DFT results

- BaBiPO₆ (P312): DFT (r2SCAN) atomic volume 14.6 Å3/atom
- PbCd₃Se₂S₂ (C2): DFT-PBEsol (remark: doubtful) effective mass of electrons 0.58 m0
- ZrPd3 (Pm-3m): EAM (force field) lowest ω_opt(Γ) (< 0 if imaginary) 109.4 cm⁻¹
- ScAl₃Ga₂N₆ (P3m1): DFT-PBEsol incompressibility 184 GPa
- K2SnHfSe4 (P2/m): PET-MAD-S 1.6 (machine-learned potential) atomic volume 28.1 Å3/atom
- tellurium (R3̄), at 0.5 GPa: DFT-PBEsol atomic volume 32.2 Å3/atom; vs lab value: Te (P3121) at ambient pressure: volume 33.94 Å³/atom (diffraction)
- Mg3Ga (I4/mmm): DFT-PBEsol (remark: without LO-TO splitting) highest-frequency Γ mode without LO–TO splitting 269 cm⁻¹
- Ba3Sr3P3ICl2 (Cm), -3.6% biaxial strain in the (001) plane: hybrid DFT (HSE06) atomic volume 33.2 Å3/atom